## tetragonal Mn2NiCuSb2 (P-4m2)
DFT-PBE results
remark: doubtful: it includes the strain energy of another functional's geometry
formation energy: 0.0 eV per atom

## rutile TiO2 (P42/mnm)
DFT-PBEsol results
volume: 10 Å³ per atom
experiment: volume = 10.41 Å³/atom (diffraction)

## B2 TaMo, superlattice with 1/1 periodicity
SCAN results
volume: 16 Å³ per atom

## monoclinic PdNiTe2Se2 (P2/m), superlattice with 1/1 periodicity
PET-OMat-S (machine-learned potential) results
formation energy: -0.3 eV per atom

## MnCoP4 (P2/m)
SevenNet-0 (machine-learned potential) results
formation energy: -0.5 eV per atom

## trigonal ordered W0.5Mo0.5SeTe0.5S0.5 (P3m1), superlattice with 2/2 periodicity
rev-vdW-DF2 results
density: 7.886 g/cm³
mean distance to the nearest neighbour: 2.538 Å
lattice constant a: 3.323 Å
lattice constant c: 26.31 Å
mean distance from Te to its 3 nearest neighbours: 2.711 Å
mean distance from S to its 3 nearest neighbours: 2.442 Å

## MoSeTe, sheet, two layers, parallel, Te over Mo
DFT-r2SCAN results
remark: doubtful
electron affinity: 4.9 eV

## trigonal Cs2PtC2 (P-3m1)
PET-MAD-S 1.6 (machine-learned potential) results
volume: 29 Å³ per atom
experiment: volume = 28.71 Å³/atom (diffraction)

## monoclinic CoNiAgCuSn4 (Pm), superlattice with 2/2 periodicity
DFT-PBE results
remark: doubtful: the k-mesh, or the interpolation on it, may be too coarse
density of states within about 0.4 eV of the Fermi level: 0.582 states/eV per atom

## IrO2, 2D sheet, parallel-stacked bilayer with O directly above non-interfacial O
r²SCAN+rVV10 results
work function: 6.7 eV

## orthorhombic Ta3Ti (Cmmm)
DFT-PBE results
calculated band gap: 0.0 eV

## LaYNi2C4 (Pmm2), 2 + 2 superlattice
DFT-PBE results
density of states within about 0.4 eV of the Fermi level: 0.382 states/eV per atom

## BiSbSe2Te, 2D sheet, bilayer, 180° twist, Se on top of Te
PBEsol+D3 results
ionization potential: 5.3 eV

## LaYGe4 (P6/mmm), 1 + 1 superlattice
DFT-PBE results
density of states within about 0.4 eV of the Fermi level: 0.502 states/eV per atom

## tetragonal ordered ThSi0.5Ge0.5Te (P4/mmm), superlattice with 1/1 periodicity
DFT-r2SCAN results
density: 8.361 g/cm³
mean distance to the nearest neighbour: 3.085 Å
lattice constant a: 4.192 Å
lattice constant c: 18.54 Å
mean distance from Si to its 8 nearest neighbours: 3.013 Å
mean distance from Ge to its 8 nearest neighbours: 3.027 Å

## SrPd2Ge2 (I4/mmm)
DFT-PBE results
density of states within about 0.4 eV of the Fermi level: 0.550 states/eV per atom